Computed values

We ran SevenNet-0+D3(BJ) (machine-learned potential) on the (100) surface plane of GeSiO₄ (space group C2, no. 5) (film 4.2 angstroms in thickness) and found that its specific surface energy is 0.58 J m-2. When the (110) surface of Nb (space group Im-3m) (11.7 Å film) is calculated with PBE, the electron work function is 4.50 eV. Experimentally, the (110) surface of Nb (Im-3m) has a work function of 4.63 eV ((110) face). When Li8Se3S (space group Pm-3m) is calculated with PBEsol, the D_calc is 2.658 g/cm^3, the mean nearest-neighbour distance is 2.513 Å, the lattice parameter a is 5.874 Å, the average bond length from Se to its 8 closest atoms is 2.559 Å and the average bond length from S to its 8 closest atoms is 2.498 Å. We ran PBE+D3(BJ) on a neutral Mo vacancy in VMoS2Se2 (space group P3m1) (24-atom cell, from the pure elements) and found that its ΔE_f is 5.77 eV.